PET-MAD-S 1.6 (machine-learned potential) run on GeAs2S2Te2 [Imm2], at 3 GPa finished: atomic volume = 24 Å^3/atom
DFT-PBEsol run on rhombohedral GeSi3 [R3m], -1.2% biaxial strain in the (0001) plane finished: calculated band gap = 0.3 eV
GW (G0W0@PBE) run on hexagonal lanthanum(III) oxide finished: calculated min. direct gap = 5.613 eV [experimental value: La2O3 (C-form, Ia-3): optical gap 5.6 eV (film, onset of strong absorption, UV absorption edge)]
DFT-PBEsol run on Al [Fm-3m] finished: atomic volume = 16 Å^3/atom [experimental value: volume 16.41 Å³/atom (diffraction)]
DFT (LDA) run on monoclinic GeSi11 [C2], +0.75% shear strain between [100] and [010] (remark: doubtful) finished: CBM effective mass = 0.28 m0
DFT-PBEsol run on rock-salt beryllium telluride finished: E_form = 0.1 eV atom⁻¹
PET-OMat-S (machine-learned potential) run on tetragonal CoCu2 [I4/mmm], +3.6% shear strain between [001] and [100] finished: strain energy per atom = 4.089 meV/atom, shear stress τ = 3.165 GPa
revPBE+D3 run on rhombohedral InAlNSb [R3m] finished: average DOS within approximately ±0.2 eV of the Fermi level = 0.240 states/eV per atom
DFT-PBE run on monoclinic Si4Ge3Sn [Cm], +2.4% uniaxial strain along [010] finished: atomic volume = 24 Å^3/atom
DFT-PBE run on tetragonal BiSi2NbO8 [I-4m2], +2.25% uniaxial strain along [001] finished: calculated band gap = 1.0 eV
DFT (LDA) run on trigonal VSnSe2S2 [P3m1], -4.5% uniaxial strain along [1-100] finished: magnetic moment per atom = 0.2 μB per atom
PET-OMAD-S (machine-learned potential) run on ZrTiVN [P-6m2], -2% biaxial strain in the (0001) plane finished: strain energy per atom = 11.46 meV/atom, direction-averaged in-plane stress σ_ip (positive for tension) = -6.668 GPa